Calculated properties

Compound & Symmetry & Case & measured & Functional & Remark & Electron affinity (EA) [eV] \\
\hline
ordered PbSe$_{0.75}$Te$_{0.25}$(100) & Imm2 & d$_{slab}$ = 15.5 Å & - & LDA & - & 4.3 \\
magnesium zinc telluride MgZn$_{2}$Te$_{3}$ & I$\bar{4}$m2 & (100)-oriented surface, d$_{slab}$ = 8.7 Å & - & LDA & - & 3.8 \\
lanthanum bismuth selenide La$_{3}$BiSe$_{2}$ & P$\bar{3}$m1 & (10$\bar{1}$0)-oriented surface, d$_{slab}$ = 7.6 Å & - & r2SCAN+D3(BJ)-ATM & - & 2.9 \\
SrMgSn intermetallic & Pnma & (001)-oriented surface, d$_{slab}$ = 13.1 Å & - & GGA-PBEsol & - & 2.4 \\
barium zinc titanium selenide BaZnTiSe$_{4}$ & P4/nbm & (101)-oriented surface, d$_{slab}$ = 9.6 Å & - & HSE & - & 3.3 \\
KMnF$_{3}$ (potassium manganese fluoride) & - & film, in (100) orientation,, about 9 Å thick, with bromine in place of the outermost fluorine & - & HSE12 & - & 2.9 \\
Cs2MgCl4 & I4/mmm & (100) surface, 5.1 Å film & - & GGA-PBEsol & - & 1.4 \\
ordered Sn$_{0.8}$Ge$_{0.2}$Se$_{2}$ & C2/m & 2D sheet, 2 ML & - & r2SCAN+D3(BJ)-ATM & - & 5.5 \\
SnSe (tin selenide) & P2$_{1}$/m & 2D sheet, 2 ML & SnSe (orthorhombic (GeS-type, Pnma)): electron affinity 4.03 eV ((100) face, photoemission plus optical absorption) & EV93 & doubtful: the cells may differ in a second way, such as a distortion that only some of them made, so their differences needn't come from the stated change & 2.9 \\
NaGeBiTe3 & P3m1 & (11-20) surface, 8.6 Å film & - & r²SCAN & - & 3.6 \\
potassium scandium sulfide KScS$_{2}$ & R$\bar{3}$m & (11$\bar{2}$0)-oriented surface, d$_{slab}$ = 9.5 Å & - & r²SCAN & - & 2.7 \\
MgZn$_{2}$S$_{2}$Te(100) & Imm2 & d$_{slab}$ = 8.0 Å & - & GGA-PBEsol & - & 3.5 \\
rubidium thallium iodide RbTlI$_{2}$ & R3m & (11$\bar{2}$0)-oriented surface, d$_{slab}$ = 14.7 Å & - & HSE & - & 2.0 \\
potassium lithium tin telluride K$_{2}$Li$_{2}$SnTe$_{4}$ & Fmm2 & (110)-oriented surface, d$_{slab}$ = 8.6 Å & - & LDA & - & 4.3 \\
hafnium tungsten titanium oxide Hf$_{2}$WTiO$_{8}$ & Cmm2 & (010)-oriented surface, d$_{slab}$ = 10.1 Å & - & HSE & doubtful & 4.0 \\
rubidium hafnium telluride Rb$_{4}$HfTe$_{4}$ & I$\bar{4}$2m & (110)-oriented surface, d$_{slab}$ = 15.7 Å & - & N12 & - & 1.7 \\